Calculated properties

Crystal & Symmetry & Case & Theory & Remark & Volume [Å^3/atom] & measured \\
\hline
Sc2PbTiO6 & P4/mmm, No. 123 & - & PBE & - & 12.9 & - \\
ordered In0.5GaAl0.5O3 & R3, No. 146 & -1.5% uniaxial strain along [1-100] & MACE-MPA-0 (machine-learned potential) & - & 10.3 & - \\
CuSbOSe & R3m & - & PBEsol & - & 18.1 & - \\
calcium lanthanum sulfide & I-42d, No. 122 & -2% biaxial strain in the (001) plane & PBEsol & - & 21.8 & - \\
Al3Fe & Pm-3m, No. 221 & - & rev-vdW-DF2 & doubtful & 13.5 & - \\
GaAlO3 & Cm, No. 8 & -2% biaxial strain in the (010) plane & MACE-MPA-0 (machine-learned potential) & - & 10.0 & - \\
copper(I) vanadate & I-42m, No. 121 & - & PET-MAD-S 1.6 (machine-learned potential) & - & 11.5 & - \\
HfSn & R-3m, No. 166 & - & MACE-MPA-0 (machine-learned potential) & - & 22.5 & HfSn (P213): volume = 21.88 Å³/atom (diffraction) \\
rock-salt ScN & Fm-3m & -2.4% uniaxial strain along [110] & LDA & - & 10.7 & unstrained ScN (Fm-3m): volume = 10.94 Å³/atom (diffraction) \\
ordered GaAs0.5Sb0.5 & P3m1, No. 156 & - & PET-MAD-S 1.6 (machine-learned potential) & - & 25.9 & - \\
Li2MnCrF7 & Imma, No. 74 & - & PBE+U & - & 12.9 & - \\
fcc iridium & - & - & r2SCAN & - & 14.3 & volume = 14.15 Å³/atom (diffraction) \\
PbTiO2S & P4mm, No. 99 & at 20 GPa & PW91 & - & 14.0 & - \\
Dy2CoPb4 & P4/nmm & - & PBE & - & 27.3 & - \\
cadmium chloride & P-3m1, No. 164 & - & LDA & - & 22.0 & CdCl2 (R-3m): volume = 24.94 Å³/atom (diffraction) \\
ordered In0.5Al0.5BN2 & P-4m2, No. 115 & - & PET-OMat-S (machine-learned potential) & - & 9.2 & - \\